First-principles data

HSE06 run on Hg2InBr (No. 63) finished: calculated Eg = 0.00 eV
HSE06 run on thorium nitride bromide (No. 129) finished: calculated Eg = 3.62 eV
HSE06 run on Hf3SnO8 (No. 3) finished: calculated Eg = 5.58 eV
DD-r2SCANH with spin-orbit coupling run on Hg3(AsO4)(BO3) (No. 33) finished: calculated Eg = 3.00 eV
HSE06 run on MgZn3S4 (P-43m) finished: calculated Eg = 3.62 eV; vs expt.: Zn0.75Mg0.25S (alloy, P63mc): band gap = 3.95 eV (film, 300 K, optical transmission)
HSE06 run on Gd24BiGa7O48 (No. 8) finished: calculated Eg = 3.71 eV
HSE06 run on Cs3SrEu4Mo8O32 (No. 22) finished: calculated Eg = 0.00 eV
r²SCAN run on TaNb4B4 (No. 87) finished: calculated Eg = 0.00 eV